Computed values

With r2SCAN meta-GGA, we obtain for cubic Ni2GeO4 [Fd-3m] (+3% axial strain in the [110] direction) a computed band gap of 2.00 eV.
With HSE06 hybrid DFT, we obtain for cubic Ru7Co [Fm-3m] (+1.6% (001) biaxial strain, out-of-plane dimension fixed) a computed band gap of 0.00 eV.
With HSE06 hybrid DFT, we obtain for SnPb4SeTe4 [I4/mmm] a computed band gap of 0.79 eV.
With HISS, we obtain for monoclinic ZrTi2WC4 [C2/m] a computed band gap of 0.00 eV.
With GW (G0W0 from PBEsol), we obtain for Ca2HfGeO6 [I4/m] a computed band gap of 6.56 eV.
With DFT-LDA, we obtain for orthorhombic NiAl3 [Pmmm] (+0.8% isotropic strain within the (001) plane) a computed band gap of 0.00 eV. Experimentally, unstrained NiAl3 (Pnma) has a band gap of 0 eV (metallic, no gap).
Calculations on orthorhombic Sn2Si4C5Ge [Pmm2] (at p = 10 GPa) with HSE06 hybrid DFT yield a computed band gap of 0.00 eV.
With DFT-LDA, we obtain for tetragonal ThNI [P4/nmm] a computed band gap of 2.50 eV.
Calculations on C5H7N3O3 [P21/c] (at 4 GPa) with optB88-vdW yield a computed band gap of 1.53 eV.
With HSE06 hybrid DFT, we obtain for MgGa2Te4 [I422] (at 4 GPa) (remark: doubtful) a computed band gap of 0.20 eV.
With HSEsol, we obtain for orthorhombic In4AlP4Sb [Imm2] (at p = 4 GPa) a computed band gap of 1.20 eV.
Calculations on tetragonal WV2O6 [P4_2/mnm] with HSE06 hybrid DFT (remark: doubtful) yield a computed band gap of 1.43 eV.
With GW (G0W0 from r2SCAN), we obtain for orthorhombic Y3NbO7 [Cmcm] a computed band gap of 4.67 eV.
Calculations on trigonal ZrSn3Se8 [P-3m1] (shear strain of +3.38% between the [11-20] and [0001] directions) with r2SCAN+D3(BJ) yield a computed band gap of 0.38 eV.
Calculations on rhombohedral IrCu5Al [R3m] with EV93 yield a computed band gap of 0.00 eV.
Calculations on stannite Cu2CdSnSe4 [I-42m] with PBE0 yield a computed band gap of 1.21 eV. Measurements on it find a band gap of 0.98 eV.
Calculations on tetragonal Y5OSe4 [I4/m] with GGA-PBEsol yield a computed band gap of 0.00 eV.
Calculations on triclinic C22H18Cl2N2Pd [P-1] (at p = 4 GPa) with r2SCAN+D3(BJ) yield a computed band gap of 2.67 eV.
Calculations on Mg3Y3PtCuAl [P-6] with BEEF-vdW yield a computed band gap of 0.00 eV.
With PBEsol+DMFT, we obtain for rhombohedral ScHf2Fe9 [R-3m] (+3% isotropic strain within the (0001) plane) a computed band gap of 0.00 eV.
With HSEsol, we obtain for rhombohedral Cd2BiCl [R3m] a computed band gap of 0.00 eV.
Calculations on BS [Fmm2] with CAM-B3LYP yield a computed band gap of 6.16 eV. In the lab, BS (rhombohedral layered r-BS, R-3m) shows a band gap of 3.1 eV (powder, 300 K, UV-visible absorption spectroscopy).
With HSE06 hybrid DFT, we obtain for monoclinic SnWO5 [C2] (+2% axial strain in the [010] direction) a computed band gap of 3.84 eV.
With mTASK, we obtain for orthorhombic ordered Cd0.75Hg0.25Te [Pmm2] a computed band gap of 1.29 eV. When Cd0.75Hg0.25Te (alloy, F-43m) is measured, the optical gap is 1.03 eV (film, electrodeposited, annealed at 300 C, optical absorption).
With HSE06 hybrid DFT, we obtain for trigonal Hg2Be2SeTe3 [P3m1] a computed band gap of 0.47 eV.
With HSE06+D3(BJ), we obtain for trigonal Cd2TeCl2 [P-3m1] a computed band gap of 0.69 eV.
Calculations on orthorhombic Ca5Ga2As4 [Cmce] with GGA-PBEsol yield a computed band gap of 0.00 eV.
With r2SCAN meta-GGA, we obtain for rhombohedral Ru3CuGa4 [R-3m] a computed band gap of 0.00 eV.
Calculations on monoclinic Sr2Mg2ZnCu3Si4 [Cm] with GGA-PBEsol yield a computed band gap of 0.00 eV.
Calculations on ScInS2 [P63/mmc] (+0.5% biaxial strain in the (10-10) plane) with HSE06 hybrid DFT yield a computed band gap of 0.97 eV.
With HSE06 hybrid DFT, we obtain for monoclinic SnGeSTe [Pm] (-3% axial strain in the [010] direction) a computed band gap of 0.60 eV.
Calculations on monoclinic InAg2SnBi [C2/m] with r2SCAN meta-GGA yield a computed band gap of 0.00 eV.